DFT results

Nb3VSi2Sn2 (#187) was studied in PET-OMat-S (machine-learned potential), where its volume equals 18.8 Å³/atom.
Within r2SCAN0+SOC, Cd4MgHgSe4Te2 (Pmm2) (at 4.5 GPa) is found to have a volume of 27.9 Å³/atom.
Within hybrid DFT (HSE06), AuCs5Cl4 (#12) is found to have a volume of 45.0 Å³/atom.
3R-CuLaO2 (-1.6% biaxial strain in the (10-10) plane) was studied in r2SCAN+D4, where its volume equals 17.6 Å³/atom. In the lab, unstrained CuLaO2 (R-3m) shows a volume of 18.10 Å³/atom (diffraction).
Within PET-OMat-S (machine-learned potential), RuTi6TeSe (#190) is found to have a volume of 17.1 Å³/atom.
Ni3Pt2CoFe2 (#47) (-1.5% uniaxial strain along [100]) was studied in EAM (force field), where its volume equals 11.6 Å³/atom.
Within DFT (r2SCAN), TaTiRuO6 (#102) is found to have a volume of 11.0 Å³/atom.
B1 LaN (at 3 GPa) was studied in revPBE0, where its volume equals 18.2 Å³/atom. As measured, LaN (Fm-3m) at ambient pressure has a volume of 18.30 Å³/atom (diffraction).
Within PET-OMat-S (machine-learned potential), Nb5TiB3 (#146) is found to have a volume of 14.7 Å³/atom.
AuCu2Ag5 (#38) was studied in EAM (force field) (remark: doubtful: it relaxed to a cell whose proportions differ from the given one's by over 8%), where its volume equals 16.0 Å³/atom.
Within r2SCAN+rVV10, In2ZrSe3 (P21/m) (+2.4% biaxial strain in the (010) plane) is found to have a volume of 28.3 Å³/atom.
Within SevenNet-0 (machine-learned potential), Ca2Sc2O5 (Pbam) (at 6 GPa) is found to have a volume of 12.6 Å³/atom.